Calculated properties

HSE predicts that the (001) monoclinic Si surface (space group C2/m) (12.5 Å film, hydrogen-capped) has a theoretical direct gap E$_g$,dir of 1.272 eV and an excess energy per unit surface area vs. the bulk and free H$_2$ molecules of 0.080 J/m^2. In experiments on bulk Si (Fd-3m), the smallest direct gap is 3.4 eV (300 K).
HSE gives the (110) triclinic Sn$_2$CaS$_5$ surface (space group P-1) (7.7 Å film) a theoretical direct gap E$_g$,dir of 1.645 eV.
HSE gives the (100) tetragonal Ga$_3$InN$_4$ surface (space group I-42m) (11.6 Å film) a theoretical direct gap E$_g$,dir of 1.596 eV. As measured, Ga3InN4 (alloy, P63mc) has a band gap of 2.55 eV (film, 105 nm, 295 K, optical transmission).
GGA-PBEsol gives the (11-20) rhombohedral ZnLaPS surface (space group R-3m) (10.8 Å film) a theoretical direct gap E$_g$,dir of 1.167 eV.
MS-PBEl gives the (001) surface of Ca2MgO3 (space group Immm) (9.8 Å film) a theoretical direct gap E$_g$,dir of 2.225 eV.
HSE predicts that the (100) orthorhombic La$_2$OSe$_2$ surface (space group Cmc2$_1$) (8.3 Å film) has a theoretical direct gap E$_g$,dir of 2.717 eV.
rev-vdW-DF2 predicts that Al2AsBi (space group I-42d) has a theoretical direct gap E$_g$,dir of 0.644 eV.
r2SCAN+D3(BJ) predicts that the (010) orthorhombic Cu$_2$GeS$_2$Se surface (space group Imm2) (5.6 Å film) has a theoretical direct gap E$_g$,dir of 0.468 eV.
DFT-LDA gives 14H-PbI$_2$ a theoretical direct gap E$_g$,dir of 2.039 eV. Experimentally, PbI2 (P-3m1) has a band gap of 2.3 eV.
HSE06+D3 predicts that a free-standing 2D crystal of monoclinic Sn$_2$S$_3$Te (space group C2/m) (2 layers) has a theoretical direct gap E$_g$,dir of 1.355 eV.
HISS predicts that orthorhombic ScOCl (space group Pmmn) has a theoretical direct gap E$_g$,dir of 6.850 eV.
PBEsol+D3 gives the (100) orthorhombic Al$_2$InAs$_3$ surface (space group Pmn2$_1$) (12.3 Å film) a theoretical direct gap E$_g$,dir of 1.328 eV.